tetragonal FeCo$_{2}$Ni intermetallic in P4/mmm, biaxially strained by +3.6% in the (001) plane by DFT-LDA → density of states within about 0.2 eV of the Fermi level 1.342 states/eV per atom, mean Fermi velocity 2.511 10⁵ m/s, spin polarisation near the Fermi level -38.88 %, largest spin moment on one atom 2.227 μB
CaZrCd4Sb4 in P2/m, -0.5% biaxial strain in the (001) plane by GGA-PBEsol (remark: doubtful) → density of states within about 0.2 eV of the Fermi level 0.360 states/eV per atom
trigonal RuIr intermetallic in P$\bar{3}$m1 by SCAN → density of states within about 0.2 eV of the Fermi level 0.781 states/eV per atom, mean Fermi velocity 5.679 10⁵ m/s
GeTe$_{2}$, isolated sheet by GGA-PBE (remark: doubtful) → density of states within about 0.2 eV of the Fermi level 0.373 states/eV per atom
hexagonal NbSbBr in P$\bar{6}$m2, biaxially strained by +0.5% in the (0001) plane by rev-vdW-DF2 → density of states within about 0.2 eV of the Fermi level 0.694 states/eV per atom, energy relative to the unstrained cell 0.324 meV/atom, mean in-plane stress, positive in tension 0.673 GPa
B1 NbC by GGA-PBE → density of states within about 0.2 eV of the Fermi level 0.372 states/eV per atom
tetragonal Y$_{2}$PdInSn$_{4}$ intermetallic in P4/mmm by TPSS → density of states within about 0.2 eV of the Fermi level 0.474 states/eV per atom
trigonal tantalum molybdenum nitride TaMoN in P3m1 by DFT-LDA → density of states within about 0.2 eV of the Fermi level 0.592 states/eV per atom, mean Fermi velocity 5.746 10⁵ m/s
InGaPSb in P3m1, -1% biaxial strain in the (0001) plane by GGA-PBE → density of states within about 0.2 eV of the Fermi level 0.165 states/eV per atom, mean Fermi velocity 3.291 10⁵ m/s, energy relative to the unstrained cell 1.731 meV/atom, mean in-plane stress, positive in tension -0.977 GPa
NiAs-type PtSb, biaxially strained by +1% in the (11$\bar{2}$0) plane by revTPSS → density of states within about 0.2 eV of the Fermi level 0.491 states/eV per atom
Ni2Pt in Immm by GGA-PBE → density of states within about 0.2 eV of the Fermi level 1.457 states/eV per atom, mean Fermi velocity 2.753 10⁵ m/s, spin polarisation near the Fermi level -71.82 %, largest spin moment on one atom 0.703 μB
CoAu2Cu3 in P2/m by GGA-PBE → density of states within about 0.2 eV of the Fermi level 0.598 states/eV per atom, spin polarisation near the Fermi level -52.24 %, largest spin moment on one atom 1.653 μB
FeO in Fm-3m, +1.5% uniaxial strain along [111] by GGA-PBEsol → density of states within about 0.2 eV of the Fermi level 0.647 states/eV per atom, mean Fermi velocity 3.015 10⁵ m/s, spin polarisation near the Fermi level -93.29 %, largest spin moment on one atom 3.604 μB, energy relative to the unstrained cell 0.686 meV/atom, uniaxial stress, positive in tension 1.538 GPa; vs experiment: FeO (Fm-3m): ordered moment 4.03 μB (for Fe, for the composition Fe₀.₉₉O, at 8 K, by neutron diffraction, on a powder)
Ba2TiMoO6 (barium titanium molybdenum oxide) in Fm-3m, #225, at the lattice parameters of Pb2TiMoO6 by GGA-PBE → density of states within about 0.2 eV of the Fermi level 0.335 states/eV per atom
AuAg in Pmmn by GGA-PBE → density of states within about 0.2 eV of the Fermi level 0.285 states/eV per atom, mean Fermi velocity 11.32 10⁵ m/s
Ge2Ga2Se5 in P-3m1 by rev-vdW-DF2 → density of states within about 0.2 eV of the Fermi level 0.191 states/eV per atom
TaWO4 in Cmmm by r2SCAN meta-GGA → density of states within about 0.2 eV of the Fermi level 0.450 states/eV per atom
orthorhombic Mo$_{2}$Ru$_{3}$Ag$_{3}$ intermetallic in Amm2, +3.6% [001]/[010] shear strain by GGA-PBEsol → density of states within about 0.2 eV of the Fermi level 0.676 states/eV per atom, energy relative to the unstrained cell 4.902 meV/atom, shear stress 2.890 GPa
rhombohedral CdGePSb in R3m by rev-vdW-DF2 → density of states within about 0.2 eV of the Fermi level 0.526 states/eV per atom, mean Fermi velocity 3.605 10⁵ m/s
VGe2Bi in R3m by rev-vdW-DF2 → density of states within about 0.2 eV of the Fermi level 0.681 states/eV per atom, mean Fermi velocity 2.765 10⁵ m/s, spin polarisation near the Fermi level 4.27 %, largest spin moment on one atom 1.244 μB
tetragonal ordered Zr$_{0.5}$Ti$_{0.5}$N in P4/mmm, biaxially strained by -0.8% in the (001) plane by GGA-PBE → density of states within about 0.2 eV of the Fermi level 0.419 states/eV per atom, mean Fermi velocity 7.266 10⁵ m/s, energy relative to the unstrained cell 2.849 meV/atom, mean in-plane stress, positive in tension -5.212 GPa
orthorhombic BaCdPb$_{2}$ intermetallic in Amm2 by GGA-PBE → density of states within about 0.2 eV of the Fermi level 0.416 states/eV per atom, mean Fermi velocity 5.768 10⁵ m/s
CoNiSi2 in Pmn21, +2.25% shear strain between [001] and [010] by r²SCAN+rVV10 → density of states within about 0.2 eV of the Fermi level 0.301 states/eV per atom
trigonal HfNb$_{2}$CN$_{2}$ in P3m1, biaxially strained by +1% in the (11$\bar{2}$0) plane by GGA-PBE → density of states within about 0.2 eV of the Fermi level 0.430 states/eV per atom